Benchmark for AgAlS2 (P3m1)

Lattice constant a: experiment: 3.5 Å (diffraction) | calculated: r²SCAN 3.517 Å; HSE06 3.519 Å; PBEsol 3.496 Å
Volume: experiment: 18.14 Å³/atom (diffraction) | calculated: HSEsol 17.85 Å³/atom; PBE 18.65 Å³/atom; r²SCAN+D3(BJ) 18.02 Å³/atom; r²SCAN-L 18.34 Å³/atom; r²SCAN 18.35 Å³/atom; PBE+D3(BJ) 17.95 Å³/atom; PET-MAD-S 1.6 (machine-learned potential) 18.39 Å³/atom; optB86b-vdW 18.27 Å³/atom; optB88-vdW 18.76 Å³/atom; WC 17.96 Å³/atom; LDA 17.4 Å³/atom; PBEsol 17.87 Å³/atom; r²SCANh 18.3 Å³/atom; HSE06 18.35 Å³/atom
Lattice constant c: experiment: 6.84 Å (diffraction) | calculated: HSE06 6.858 Å; PBEsol 6.754 Å; r²SCAN 6.852 Å